Simulation summary

ordered Sn0.5Ge0.5S0.5Se1.5 [Cm] | HSE06@PBE | calculated direct gap E_g,dir 0.960 eV
indium monotelluride [R3m], two-dimensional structure, 2 layers | PBE+D3(BJ) | calculated direct gap E_g,dir 1.035 eV [measured: InTe (P63/mmc): band gap = 2.1 eV (film, 1 layer, scanning tunnelling spectroscopy)]
(11-20)-oriented ordered ZnS0.5Se0.5 surface [P3m1], 7.9 Å film | HSE06+D3(BJ)-ATM | calculated direct gap E_g,dir 3.304 eV
rutile-type zirconia | LAK | calculated direct gap E_g,dir 4.216 eV [measured: ZrO2 (monoclinic, P21/c): smallest direct gap = 5.3 eV (electron energy loss spectroscopy)]
(010)-oriented ordered Ge0.75Sn0.25 surface [P2_1/m], 6.2 Å film, hydrogen-capped | vdW-DF2 | calculated direct gap E_g,dir 1.604 eV
hafnium nitride iodide [R-3m], two-dimensional structure, 2 layers | LDA (VWN) | calculated direct gap E_g,dir 2.070 eV
(11-20)-oriented ordered AlP0.4As0.6 surface [R3m], 7.9 Å film | GGA-PBEsol | calculated direct gap E_g,dir 1.338 eV
rock-salt lithium fluoride | GGA-PBE | calculated direct gap E_g,dir 9.986 eV [measured: band gap = 14.2 eV]
(110)-oriented tetragonal silicon disulfide surface, 6.0 Å film | HSE06@PBE | calculated direct gap E_g,dir 3.370 eV
ordered InTe0.5S0.5 [Pmn2_1] | LAK | calculated direct gap E_g,dir 1.690 eV
(001)-oriented diamond cubic silicon surface [Fd-3m], 8.2 Å film, hydrogen-capped | HSE06@PBE | calculated direct gap E_g,dir 2.144 eV [measured: bulk Si (Fd-3m): smallest direct gap = 3.4 eV (300 K)]
Mo2WS6 [Cm] | GLLB-SC | calculated direct gap E_g,dir 1.360 eV
K3Cl2Br [Immm], (001) surface, 20.7 Å film | PBE0@PBE | calculated direct gap E_g,dir 6.204 eV
(010)-oriented Hg2CdTe3 surface [Imm2], 6.9 Å film | HSE06+D3(BJ) | calculated direct gap E_g,dir 1.737 eV
ordered Ge0.5Si0.5O2 [C222_1] | GLLB-SC | calculated direct gap E_g,dir 7.199 eV
MoSeTe [P-3m1], two-dimensional structure, 3 layers | HSE06@PBE | calculated direct gap E_g,dir 1.801 eV